Calculated properties

At the PET-OMat-S (machine-learned potential) level, Al3PAsSb (P3m1) shows a bulk modulus B of 63 GPa.
At the PET-OMAD-S+D3(BJ) (machine-learned potential) level, ordered InGa0.5Al0.5O3 (Cm) (+1.6% uniaxial strain along [010]) shows a volume of 11.5 Å³ per atom.
According to r²SCAN, TaNbO4 (Pmmm) (+0.5% uniaxial strain along [010]) has a volume of 11.8 Å³ per atom.
According to GLLB-SC, ordered Sn0.5Ge0.5Se (Pmc2_1) (-2% uniaxial strain along [100]) has an effective mass of electrons of 0.28 m₀.
At the GGA-PBE level, HfO2 (P4_2/nmc) (+2% biaxial strain in the (001) plane) shows an a-axis length of 3.661 angstrom, a cell length c of 5.191 angstrom, a density of 10.05 g/cm^3, an average nearest-neighbor distance of 2.083 angstrom, a distance from oxygen to the closest atom in its first coordination shell of 2.083 angstrom and a longest center-to-vertex distance in the O coordination polyhedron of 2.083 angstrom. In experiments on unstrained HfO2 (phase not stated), the density is 10 g/cm³.
According to GGA-PBE, SnSi2O6 (C2) (-2.25% biaxial strain in the (001) plane, other dimensions held) has an effective mass of electrons of 0.62 m₀.
At the SevenNet-0 (machine-learned potential) level, ordered Sn0.6Ge0.1Si0.3 (Cm) shows a volume of 29.6 Å³ per atom.
According to LDA+U, CdZn2Se3 (P6_3mc) (remark: doubtful: it includes the strain energy of another functional's geometry) has an energy relative to the P3m1 ordering with 33% unlike pairs of -0.007 meV per atom.
At the GGA-PBE level, Ge3TiO8 (C2/m) shows an effective mass of electrons of 1.17 m₀.
According to GGA-PBEsol, Tl3NbSe4 (I-43m) has a frequency of the lowest Γ-point optical mode (negative values denote imaginary frequencies) of 28.04 1/cm, an orientationally averaged electronic relative permittivity ε_r,∞ of 8.966, a static refractive index n(0) averaged over directions of 2.994 and a birefringence (n_e − n_o) of 0.000.
According to GGA-PBEsol, Co3Fe (C2/m) (-1.2% biaxial strain in the (001) plane) has an electronic density of states near the Fermi level (within about 0.2 eV) of 0.975 states/eV per atom, a Fermi velocity averaged over the Fermi surface of 2.955 10⁵ m/s, a spin polarization around the Fermi energy of -49.21 %, a highest spin magnetic moment among all atomic sites of 2.410 Bohr magnetons and an avg. in-plane stress (+ = tension) of -4.336 GPa.
At the LDA level, wurtzite MgTe (+0.8% biaxial strain in the (11-20) plane) shows a volume of 33.3 Å³ per atom. When unstrained MgTe (P63mc) is measured, the volume is 32.42 Å³/atom (diffraction).
At the LDA level, Li2ZnSnS4 (I-42m) (+1.5% uniaxial strain along [100], other dimensions held) shows an E(ε) − E(0) of 0.989 meV per atom and a uniaxial normal stress (compression negative) of 1.042 GPa.
According to PET-MAD-S 1.6 (machine-learned potential), CaPbZr2O6 (Pmm2) (at 2.5 GPa) has a volume of 14.1 Å³ per atom.
At the SevenNet-0+D3(BJ) (machine-learned potential) level, brownmillerite-type Sr2In2O5 shows an enthalpy of formation of -2.24 eV per atom.
At the GGA-PBEsol level, layered hexagonal AlN (P6_3/mmc) shows an orientationally averaged electronic relative permittivity ε_r,∞ of 4.671, a static refractive index n(0) averaged over directions of 2.161 and a birefringence (n_e − n_o) of 0.110. Experiment gives AlN (P63mc) an electronic permittivity of 4.6 and a refractive index of 2.11 (at 1550 nm, 300 K).